Simulation summary

Calculations on Zr₂AgIn (Cmmm) with SG4 yield a volume per atom of 20 Å³/atom. With optB86b-vdW, we obtain for Pb₂InO₃F (P4/nmm) a hole effective mass (harmonic mean over directions) of 0.805 m0. With r2SCAN meta-GGA, we obtain for PbSiGe₄ (Cc) a formation enthalpy of 0.1 eV/atom. Calculations on CaIr₂SiGe (I4mm) ((100)-plane biaxial strain: +1%) with r2SCAN meta-GGA yield a volume per atom of 18 Å³/atom. With r2SCAN meta-GGA, we obtain for FeP (Cmcm) (remark: without LO-TO splitting) a highest-frequency Γ mode without LO–TO splitting of 348 cm-1. Experimentally, unstrained HfGeO4 (I41/a) has a volume of 10.34 Å³/atom (diffraction). Calculations on scheelite HfGeO₄ ((001)-plane biaxial strain: -1.2%) with r2SCAN meta-GGA yield a volume per atom of 10 Å³/atom. Calculations on WCrMo (Fmm2) with HSE06 hybrid DFT yield a volume per atom of 14 Å³/atom. With PET-MAD-S 1.6 (machine-learned potential), we obtain for AgAl7 (Cmmm) a volume per atom of 16 Å³/atom. With DFT (PBEsol), we obtain for Sr₄ZnAu (P4/mmm) an electronic DOS in a window of about ±0.4 eV centered on the Fermi energy of 1.117 states/eV per atom. With SCAN+rVV10, we obtain for RbNa2TaSe4 (I-42m) (at 2 GPa) a volume per atom of 28 Å³/atom. Calculations on Sr₂NbO₄ (I4/mmm) (+2% axial strain in the [110] direction) with HSE06 hybrid DFT yield a frequency of the lowest Γ-point optical mode (negative values denote imaginary frequencies) of 77.71 cm-1. Calculations on AgInSnTe3Se (P1) with PBE0-1/3 yield a volume per atom of 33 Å³/atom. Calculations on Pb₄CdS₃Se₂ (I4mm) with DFT (PBEsol) yield a volume per atom of 26 Å³/atom. With HSE06 hybrid DFT, we obtain for LuIn₂Ga₂N₅ (Imm2) a volume per atom of 14 Å³/atom. With DFT-LDA, we obtain for Sr5Mg (P-62m) (remark: doubtful: the average over energy may be far from the value at the Fermi level itself, and can even change the other way) an electronic DOS in a window of about ±0.2 eV centered on the Fermi energy of 1.067 states/eV per atom. Calculations on SrAg₆F₈ (R3̄) (-1.5% axial strain in the [11̄00] direction) with HSE06 hybrid DFT yield a theoretical smallest direct gap of 2.436 eV.